compound; space group; system; theory; remark; calculated bandgap energy [eV]; experiment
ordered GaAs0.875P0.125; P3m1; biaxially strained by -2.4% in the (0001) plane; PBE+D3; -; 0.6; -
rock-salt sodium fluoride; -; biaxially strained by +1% in the (111) plane; PBE0@PBE; -; 8.9; unstrained NaF (Fm-3m): band gap 11.5 eV (approximate value)
Cd2GeZnO4; Amm2; pressure: 6 GPa; r2SCAN+D3(BJ); -; 1.2; -
ordered Ge1.5Si1.5N4; P-6; -; r²SCAN; -; 3.7; -
CSi9; I-4; -; r²SCAN; -; 1.0; -
orthorhombic zinc germanium dinitride; -; -; revPBE; -; 1.6; band gap 3.2 eV (powder, diffuse reflectance at room temperature)
ZrPtSi2; Pmc21; uniaxial strain ε = +1% along [010]; GGA-PBE; -; 0.0; -
layered hexagonal aluminium nitride; P63/mmc; pressure: 10 GPa; LAK; -; 4.9; AlN (wurtzite, P63mc) at ambient pressure: band gap 6.2 eV (300 K, direct)
ZrRh3B2; P6/mmm; -; DFT-LDA; -; 0.0; -
ordered TiS1.5Te0.5; P3m1; +2% biaxial (0001) strain at constant perpendicular cell length; DFT-LDA; -; 0.0; -
AlOCl; Pmmn; +1% uniaxial strain along [100]; HSE06@PBE; -; 7.2; -
KYHf2Se6; Amm2; -; GGA-PBE; -; 0.3; -
Cu3TaSe3S; R3m; -; GGA-PBE; -; 1.6; -
Ta2TiC3; P-3m1; with the lattice vectors of Hf2TiC3; PW91; -; 0.0; -
Ba2ZrTiO6; P4/mmm; -; HSEsol; -; 3.3; Ba2ZrTiO6 (alloy, Pm-3m): band gap 3.3 eV (diffuse reflectance)
TlAlSb2; P-4m2; sheared by +3% between the [100] and [001] axes; PBE0; doubtful: the k-mesh, or the interpolation on it, may be too coarse; 0.9; -
Ta3VO10; Pm; pressure: 6 GPa; HSE; -; 2.5; -
palladium monosulfide; P42/mmc; -; r²SCAN; -; 0.0; PdS (P42/m): band gap 1.6 eV (approximate, n-type)
CuGaW2O8; P2; uniaxial strain ε = -3.6% along [001]; PBE0; -; 2.3; -
chalcopyrite silver aluminium diselenide; I-42d; -; PBE+D3(BJ); -; 1.2; band gap 2.7 eV (powder, diffuse reflectance)
B11 TiCu; -; pressure: 10 GPa; PW91; -; 0.0; -
Li2Al2SiGe3O12; P1; -; PBE+D3(BJ); -; 3.6; -
ScAsSe2Te; R3m; on the lattice of ScSbSe2Te; B3LYP; -; 1.0; -
NaLaZr2O6; I-42m; -; GGA-PBE; -; 3.7; -